According to PBEsol, purple plague (AuAl2) (Fm-3m) (at 20 GPa) has a unit cell dimension a of 5.760 Å, a D_calc of 8.724 g cm⁻³, an average nearest-neighbor distance of 2.494 Å, a minimum first-shell distance around Au of 2.494 Å, a distance from gold to the furthest atom in its first coordination sphere of 2.494 Å and a ΔV/V of -12.10 %. Measurements on AuAl2 (C1, Fm-3m) at ambient pressure find a density of 7.5 g/cm³. Measurements on AuAl2 (face-centred cubic, Fm-3m) at ambient pressure find a = 6 Å.
According to PBE, ordered Sn0.0625Ge0.5625Si0.375 (P3m1, no. 156) (uniaxially strained by +0.5% along [0001]) has a unit cell dimension a of 4.020 Å, a lattice parameter c of 26.58 Å, a D_calc of 4.200 g cm⁻³, an average nearest-neighbor distance of 2.454 Å, a minimum first-shell distance around Ge of 2.411 Å and a distance from germanium to the furthest atom in its first coordination sphere of 2.572 Å.
According to PBE, HfSn2GeO8 (Imm2) has a unit cell dimension a of 6.713 Å, a length of lattice vector b of 6.747 Å, a lattice parameter c of 6.319 Å, a D_calc of 7.155 g cm⁻³ and an average nearest-neighbor distance of 1.991 Å.
According to PBE, YTaO4 (P-4m2, no. 115) has a unit cell dimension a of 3.585 Å, a lattice parameter c of 5.435 Å, a D_calc of 7.938 g cm⁻³ and an average nearest-neighbor distance of 2.100 Å. Experiment gives YTaO4 (phase not stated) a density of 7.5 g/cm³ (Nb-activated phosphor).
According to rev-vdW-DF2, Sn2Si4C5Ge (P3m1, no. 156) ((0001)-plane biaxial strain: -3%) has a unit cell dimension a of 3.072 Å, a lattice parameter c of 19.41 Å, a D_calc of 5.050 g cm⁻³, an average nearest-neighbor distance of 1.979 Å, a minimum first-shell distance around Si of 1.866 Å and a distance from silicon to the furthest atom in its first coordination sphere of 1.892 Å.
At the PBE level, WO3 (P4/nmm, no. 129) shows a unit cell dimension a of 5.366 Å, a lattice parameter c of 3.984 Å, a D_calc of 6.712 g cm⁻³, an average nearest-neighbor distance of 1.841 Å and a minimum nearest-neighbour distance for W of 1.769 Å. As measured, it has a = 5.25, c = 3.915 Å (tetragonal, above 700 °C). As measured, WO3 (P21/c) has a density of 7.16 g/cm³.
At the PBEsol level, Sc5AlIn2N8 (P2) (-2.25% biaxial strain in the (001) plane) shows a unit cell dimension a of 5.367 Å, a length of lattice vector b of 6.163 Å, a lattice parameter c of 5.533 Å, a D_calc of 5.689 g cm⁻³, an average nearest-neighbor distance of 2.152 Å and a minimum first-shell distance around In of 2.242 Å.
According to PBEsol, YBCO (YBa2Cu3O7) has a unit cell dimension a of 3.802 Å, a length of lattice vector b of 3.879 Å, a lattice parameter c of 11.52 Å, a D_calc of 6.510 g cm⁻³ and an average nearest-neighbor distance of 2.077 Å. In experiments on it, a = 3.812, b = 3.881, c = 11.63 Å (diffraction, on the paper's own axes) and the density is 6.38 g/cm³ (300 K, oxygen content 7-y, X-ray density).